First-principles data

compound  space group  case  functional  remark  result  lab value
Ba2ZnSi3  Fmmm  Mg substituting for Zn, 1 in 4  vdW-DF-cx  -  D(E) averaged from about 0.4 eV below to about 0.4 eV above E_F 0.438 states/eV per atom  -
Sc-Pd-In compound Sc3Pd2In3  P-62m, no. 189  neutral Pd vacancy, 24-atom cell  OFR2  -  D(E) averaged from about 0.4 eV below to about 0.4 eV above E_F 0.631 states/eV per atom  -
Sc-Au-In compound ScAuIn5  P4/mmm, no. 123  -  r²SCAN  -  D(E) averaged from about 0.4 eV below to about 0.4 eV above E_F 0.419 states/eV per atom  -
NbTi3O8 (niobium titanium oxide)  Pmm2, no. 25  F atom occupying an O lattice site (site 2 of 6), 1 in 16  SevenNet-0 (machine-learned potential)  -  substitutional energy 0.35 eV  -
BaSrUNiO6  F-43m  -  LDA+U  -  magnetization M 0.20 μB per atom  -
Y-Sc-Ir compound Y3ScIr4  P4/mmm, no. 123  -  PBEsol  without LO-TO splitting  top zone-centre optical mode 294 cm⁻¹  -
Cr  Pm-3n  Lu substituting for Cr (14-fold site), 3.12% Lu  HSE06  -  D(E) averaged from about 0.4 eV below to about 0.4 eV above E_F 0.488 states/eV per atom  -
Mn-Re-Al compound MnRe3Al2  Amm2, no. 38  -  MACE-MPA-0 (machine-learned potential)  -  E_f -0.25 eV atom⁻¹  -
Ru-Pt-Ni-Al compound RuPtNi2Al2  P4mm, no. 99  -  PET-OMat-S (machine-learned potential)  -  arithmetic mean of the Voigt and Reuss shear moduli 68.51 GPa; modulus of elasticity (Hill average) 183.4 GPa; single-crystal elastic constant C11 265.8 GPa; single-crystal elastic constant C12 137.3 GPa; single-crystal elastic constant C13 175.9 GPa; single-crystal elastic constant C33 199.0 GPa  -
Ca2Pd6Si (calcium palladium silicide)  R-3m, no. 166  Ge atom occupying a Si lattice site, 1 in 4  HSE06  -  D(E) averaged from about 0.4 eV below to about 0.4 eV above E_F 0.199 states/eV per atom  -
alpha-Ta2C  -  -  r²SCAN  -  atomic volume 13.8 A^3/atom  volume = 13.77 Å³/atom (293 K, diffraction)
CaTiGeO5  C2/c  In substituting for Ti, 1 in 4  r2SCAN+D3(BJ)-ATM  -  calculated maximum bandgap in the neighbourhood of the Fermi energy 3.327 eV; calculated HOMO-LUMO energy gap ΔE_HL 0.000 eV  -